| Compound | Space group | System | Functional | Remark | ω_max(Γ) [cm⁻¹] | experiment |
|---|---|---|---|---|---|---|
| zinc cadmium telluride Zn2Cd3Te5 | I-4m2 | - | r2SCAN meta-GGA | without LO-TO splitting | 183 | - |
| CuNb2S5O | P1 | - | GGA-PBEsol | without LO-TO splitting | 651 | - |
| elpasolite Cs2LiLuCl6 | - | - | GGA-PBEsol | without LO-TO splitting | 283 | - |
| magnesium zinc oxide MgZnO2 | Pmc21 | - | GGA-PBEsol | without LO-TO splitting | 544 | - |
| nickel tin fluoride NiSnF6 | R-3 | -1% uniaxial strain parallel to [0001] | GGA-PBEsol | without LO-TO splitting | 577 | - |
| Mo2CSi | P63/mmc | - | r2SCAN meta-GGA | without LO-TO splitting | 588 | - |
| PtSeTe | C2/m | - | GGA-PBEsol | without LO-TO splitting | 208 | - |
| Cd4MgBeSe5Te | Cm | - | PET-OMat-S (machine-learned potential) | without LO-TO splitting | 455 | - |
| silver manganese oxide AgMnO2 | C2/m | (100) in-plane biaxial strain of -2% | HSE06 hybrid DFT | not the ground state; without LO-TO splitting | 675 | - |
| ZnLaScCd intermetallic | I-4m2 | at the lattice parameters of MgLaScCd | HSE03 | without LO-TO splitting | 133 | - |
| GaAlPSb | Pmm2 | - | r2SCAN meta-GGA | without LO-TO splitting | 398 | - |
| zinc oxide | F-43m | -2.4% uniaxial strain parallel to [001] | GGA-PBEsol | without LO-TO splitting | 392 | unstrained ZnO (P63mc): highest zone-centre phonon 551.7 cm⁻¹ (single crystal, 10 K, inelastic neutron scattering) |
| silver scandium sulfide AgScS2 | P3m1 | - | r2SCAN meta-GGA | without LO-TO splitting | 357 | - |
| LaYSb2B2N2 | P4mm | - | GGA-PBEsol | without LO-TO splitting | 1441 | - |
| V4MoAl intermetallic | P4/mmm | external pressure of 4 GPa | GGA-PBEsol | without LO-TO splitting | 361 | - |
| indium gallium aluminum nitride InGa3AlN5 | R3m | (0001) in-plane biaxial strain of +0.8% | HSE06 hybrid DFT | without LO-TO splitting | 790 | - |